DFT results

LiTaO3 [R-3c], -2% uniaxial strain along [0001]; HSE06@PBE (remark: doubtful: the step to a band edge, which was taken from another method's bands, may not hold here); calculated min. direct gap 5.188 eV [observed: unstrained LiTaO3 (R3c): smallest direct gap 4.9 eV (298 K)]
orthorhombic Si$_{2}$N$_{2}$O [Cmc2$_{1}$, No. 36], (010) plane strained biaxially by +3.6%; HSE06@PBE; calculated min. direct gap 5.814 eV
ordered TlGaS$_{0.5}$Se$_{1.5}$, atomically thin sheet; HSE06 hybrid DFT; calculated min. direct gap 1.708 eV
cubic KSnI$_{3}$; B3LYP; calculated min. direct gap 1.462 eV
tetragonal CdSnO$_{2}$ [P4mm, No. 99], fixed MgSnO$_{2}$ cell; DFT-LDA; calculated min. direct gap 0.878 eV
trigonal ordered Mg$_{0.5}$Zn$_{0.5}$O [P3m1, No. 156]; DFT (PBEsol); calculated min. direct gap 1.795 eV [observed: Mg0.5Zn0.5O (alloy, P63mc): band gap 4.5 eV (film)]
NaBiO2 [R-3m]; HSE06 hybrid DFT; calculated min. direct gap 2.582 eV
cubic CaTiO3 [Pm-3m]; HSE06 hybrid DFT; calculated min. direct gap 3.754 eV [observed: CaTiO3 (orthorhombic perovskite, Pnma): smallest direct gap 3.5 eV (Gamma-Gamma, approximate)]
monoclinic ordered Ga$_{0.75}$Al$_{0.125}$In$_{0.125}$P [Pm, No. 6], +0.8% uniaxial strain parallel to [010]; HSE06@PBE; calculated min. direct gap 2.108 eV
AlBP2 [P3m1]; DFT (PBEsol); calculated min. direct gap 0.797 eV
BN [F-43m]; HSE06 hybrid DFT; calculated min. direct gap 10.45 eV [observed: BN (hexagonal (h-BN), P63/mmc): smallest direct gap 6.45 eV (film, doped, 300 K, photocurrent excitation spectroscopy)]
ZrSn2SSe5, sheet, on the lattice of TiSn2SSe5; DFT (PBE) (remark: doubtful: the gap is so narrow that the bands may be crossed or inverted); calculated min. direct gap 0.702 eV